Computed values

We ran r2SCAN on monoclinic BiCuO<sub>2</sub> (C2/m) (remark: doubtful) and found that its directionally averaged hole effective mass (harmonic mean) is 2.097 m0.
When a neutral arsenic-site vacancy (V<sub>As</sub>) (site 6 of 6) in monoclinic ordered Ga<sub>0.625</sub>Al<sub>0.375</sub>As<sub>0.75</sub>Sb<sub>0.25</sub> (Pm) (32 atoms/cell) is calculated with HSE06 (remark: doubtful: a missing or small moment may come from starting with too little spin, or none), the calculated energy separation between the highest filled and lowest empty states is 0.000 eV, the total magnetization of the cell is 0.000 Bohr magnetons and the largest local magnetic moment (spin contribution) is 0.000 Bohr magnetons.
We ran HSE06 on a neutral gallium-on-antimony antisite defect (Ga<sub>Sb</sub>) (site 6 of 6) in monoclinic ordered Ga<sub>0.5</sub>Al<sub>0.5</sub>As<sub>0.25</sub>Sb<sub>0.75</sub> (Cm) (48 atoms/cell) and found that its calculated energy separation between the highest filled and lowest empty states is 0.000 eV.
We ran LDA on a hexagonal Ni<sub>3</sub>ZrGe<sub>2</sub>(10-10) slab (P6<sub>3</sub>/mmc) (10.3 Å thick film) and found that its DOS within ~0.2 eV of E<sub>F</sub> is 0.757 states/eV per atom.
We ran PBEsol on an iridium-for-platinum substitution (Ir<sub>Pt</sub>) in cubic Laves phase Pt<sub>2</sub>Yb (1/16 substitution) and found that its ΔE<sub>sub</sub> is 0.63 eV.
We ran PBEsol on Ti3TaRu2 (P4/mmm) and found that its lowest Γ-point phonon frequency excluding acoustic modes (imaginary reported as negative) is 96.13 cm⁻¹.
When the (100) surface of SrMg2PtGe (I4mm) (4.4 Å film) is calculated with optB88-vdW (remark: doubtful), the DOS within ~0.2 eV of E<sub>F</sub> is 0.480 states/eV per atom.
When an antimony-for-titanium substitution (Sb<sub>Ti</sub>) in tetragonal TiAg<sub>4</sub>Te<sub>4</sub> (I-42m) (1/4 substitution) is calculated with HSE06, the calculated largest spacing between adjacent energy levels near the Fermi level is 1.251 eV and the calculated energy separation between the highest filled and lowest empty states is 0.000 eV.
We ran WC on a neutral sulfur-site vacancy (V<sub>S</sub>) (next to 3 Ge) in monoclinic SnGe<sub>6</sub>S<sub>3</sub>Te<sub>4</sub> (Cm) (28-site supercell, all Δμ = 0 relative to the elemental phases) (remark: doubtful: it includes the strain energy of another functional's geometry) and found that its defect formation energy is 1.70 eV.
We ran PBEsol on a tetragonal CuCsF<sub>3</sub>(100) slab (I4/mcm) (12.9 Å thick film) and found that its E<sub>surf</sub> is 0.23 J/m^2.
When the (110) surface of CdF2 (P42/mnm) (14.5 Å film) is calculated with WC, the conduction band minimum below the vacuum level is 5.67 eV. Experiment gives CdF2 (fluorite, Fm-3m) an electron affinity of 4 eV (single crystal, photoemission yield).
We ran HSE06 on a neutral selenium-on-lead antisite defect (Se<sub>Pb</sub>) (next to 2 S, 1 Se and 3 Te) in monoclinic ordered PbS<sub>0.4</sub>Se<sub>0.2</sub>Te<sub>0.4</sub> (C2/m) (30 atoms/cell) and found that its mean radial displacement of the defect's first coordination shell (positive outward) is 0.013 Å and its largest displacement of a host atom is 0.398 Å.
When a cubic BiRb<sub>3</sub>(110) slab (Fm-3m) (15.8 Å thick film) is calculated with r²SCAN+SOC (remark: doubtful), the workfunction is 2.34 eV.
When Cr23C6-type Al<sub>3</sub>Co<sub>20</sub>B<sub>6</sub> is calculated with HSE06, the DOS within ~0.4 eV of E<sub>F</sub> is 0.322 states/eV per atom, the spin polarization near the Fermi level is -43.74 % and the largest local magnetic moment (spin contribution) is 1.902 Bohr magnetons. As measured, Al3Co20B6 (Fm-3m) has an ordered moment of 0.6 μB (for Co, thermomagnetic measurement).
When rhombohedral PtRh (R-3m) is calculated with r2SCAN, the volume per atom is 14.5 A^3/atom.
When monoclinic CuClI (C2/m) is calculated with r²SCAN+D3(BJ), the enthalpy of formation is -0.54 eV atom⁻¹.